When Au5Ni3Sn8 (space group P-3m1, trigonal) is calculated with PET-OMat-S (machine-learned potential), the ΔE_f is -0.2 eV/atom.
We ran rev-vdW-DF2 on beta-GeTe and found that its ΔE_f is -0.1 eV/atom. As measured, GeTe (R3m) has a formation enthalpy of -49.5 kJ/mol, or -0.2565 eV/atom (powder, 298 K).
We ran DFT-PBEsol on NaLi2O3 (space group Amm2, orthorhombic) and found that its ΔE_f is -1.3 eV/atom.
We ran DFT-PBEsol on Ta2VN3 (space group P-6, hexagonal) and found that its ΔE_f is -1.5 eV/atom.
We ran PET-OMAD-S (machine-learned potential) on ordered Ti0.5Zr0.5Si2 (space group F222, orthorhombic) and found that its ΔE_f is -0.6 eV/atom.
When SrPbRu2O6 (space group I-42m) is calculated with DFT-PBE, the ΔE_f is -1.4 eV/atom.
When PdNiSi2 (space group Pmc2_1, orthorhombic) is calculated with DFT-PBEsol (remark: doubtful: it includes the strain energy of another functional's geometry), the ΔE_f is -0.6 eV/atom.
When ordered RbGe0.5Sn0.5I0.5Br2.5 (space group Pmmm, orthorhombic) is calculated with PBE+D3(BJ) (remark: doubtful: it includes the strain energy of another functional's geometry), the ΔE_f is -1.4 eV/atom.
We ran PET-OMAD-S (machine-learned potential) on InYSb2N4 (space group Pmm2, orthorhombic) and found that its ΔE_f is -0.1 eV/atom.
When ordered AlP0.375As0.625 (space group Pm, monoclinic) is calculated with MS2 (remark: doubtful: it includes the strain energy of another functional's geometry), the ΔE_f is -0.7 eV/atom.
When AgCuAl2S4 (space group I-4, tetragonal) is calculated with DFT-r2SCAN (remark: doubtful: it includes the strain energy of another functional's geometry), the ΔE_f is -0.9 eV/atom.
When Sn2Pb5Si (space group R3m, rhombohedral) is calculated with PET-OMAD-S (machine-learned potential), the ΔE_f is 0.3 eV/atom.
We ran DFT-PBE on ordered InAs0.75P0.25 (space group P-43m, cubic) and found that its ΔE_f is -0.2 eV/atom.
We ran DFT-PBE on ordered InAs0.5Sb0.5 (space group P-4m2, tetragonal) and found that its ΔE_f is -0.2 eV/atom.
When VTiCN (space group P4/mmm, tetragonal) is calculated with DFT (LDA), the ΔE_f is -1.2 eV/atom.
We ran DFT-PBE on NbMoN2 (space group P3m1, trigonal) (remark: doubtful: it includes the strain energy of another functional's geometry) and found that its ΔE_f is -0.4 eV/atom.
When Sr4HgCdGe2 (space group R-3m) is calculated with DFT-PBEsol, the ΔE_f is -0.5 eV/atom.
When PtZrTaNbS8 (space group P2/m, monoclinic) is calculated with DFT-PBEsol (remark: doubtful: it includes the strain energy of another functional's geometry), the ΔE_f is -1.0 eV/atom.
When dyscrasite (Ag3Sb) (space group Pmm2, orthorhombic) is calculated with MACE-MPA-0 (machine-learned potential), the ΔE_f is 0.1 eV/atom. Measurements on it find a formation enthalpy of -0.5199 kJ/mol (powder, EMF).
When TiGeO4 (space group Cmmm, orthorhombic) is calculated with DFT-PBE, the ΔE_f is -2.3 eV/atom.
When GeBiSb3Te7 (space group P3m1) is calculated with DFT (LDA), the ΔE_f is -0.1 eV/atom.
We ran DFT-PBEsol on AsNbO4 (space group P-4m2, tetragonal) and found that its ΔE_f is -1.9 eV/atom.
When FeCoGe2 (space group P2_1, monoclinic) is calculated with DFT-PBEsol, the ΔE_f is -0.3 eV/atom.
We ran MACE-MPA-0 (machine-learned potential) on MoS (space group P6_3/mmc, hexagonal) and found that its ΔE_f is -0.1 eV/atom.
When CuO (space group P4_2/mmc, tetragonal) is calculated with DFT-PBE (remark: doubtful: it includes the strain energy of another functional's geometry), the ΔE_f is -0.6 eV/atom. Measurements on CuO (monoclinic, C2/c) find a formation enthalpy of -157.3 kJ/mol.
When Si3C (space group P-3m1, trigonal) is calculated with PET-MAD-S 1.6 (machine-learned potential), the ΔE_f is 0.9 eV/atom.
We ran PET-OMat-S (machine-learned potential) on Ni3CoB4 (space group Pm, monoclinic) and found that its ΔE_f is -0.3 eV/atom.
We ran DFT-PBE on Li2TaNbO6 (space group C2/c) (remark: doubtful: it includes the strain energy of another functional's geometry) and found that its ΔE_f is -2.6 eV/atom.
We ran DFT-PBEsol on Ta3V3N4 (space group P4mm, tetragonal) and found that its ΔE_f is -1.1 eV/atom.
We ran DFT (LDA) on CoZnO2 (space group Cm, monoclinic) (remark: doubtful: it includes the strain energy of another functional's geometry) and found that its ΔE_f is -1.2 eV/atom.
When HfZrO4 (space group P-4m2) is calculated with BLYP, the ΔE_f is -3.7 eV/atom.
When ordered Sn0.5Si0.5Se2 (space group P2, monoclinic) is calculated with PBE+D3(BJ), the ΔE_f is -0.3 eV/atom.